Calculated properties

## K4Ge(P2S6)2 (C2/c)
optB88-vdW results
cell volume per atom: 26 A^3/atom
experiment: volume 25.91 Å³/atom (293 K, diffraction)

## C15 LaRu2 (Fd-3m)
PBE+D3 results
cell volume per atom: 18 A^3/atom
experiment: volume 19.05 Å³/atom (diffraction)

## tetragonal zircon bismuth vanadium tetraoxide (I41/amd)
MS2 results
cell volume per atom: 14 A^3/atom
experiment: volume 14.63 Å³/atom (diffraction)

## CuAl2-type iron digermanide
LDA results
cell volume per atom: 13 A^3/atom

## CdLi2GeS4 (Pmn21)
LDA results
cell volume per atom: 20 A^3/atom
experiment: volume 21.10 Å³/atom (296 K, diffraction)

## antimony sulfide bromide (Pnma)
r2SCAN results
cell volume per atom: 28 A^3/atom
experiment: volume 26.75 Å³/atom (diffraction)

## PbVO5SeF (Pbca)
B3LYP results
cell volume per atom: 15 A^3/atom
experiment: volume 14.46 Å³/atom (293 K, diffraction)

## CsCl-type AuTm
PBE0 results
cell volume per atom: 22 A^3/atom
experiment: volume 21.73 Å³/atom (diffraction)